Compound	Symmetry	Case	observed	Functional	Remark	Highest-frequency Γ mode without LO–TO splitting [cm^-1]
tetragonal PbTiO3	P4mm	-1% biaxial strain in the (001) plane	unstrained PbTiO3 (tetragonal perovskite, P4mm): highest zone-centre phonon = 626.8 cm⁻¹ (ceramic, 300 K, unpolarised Raman)	PBEsol	without LO-TO splitting	690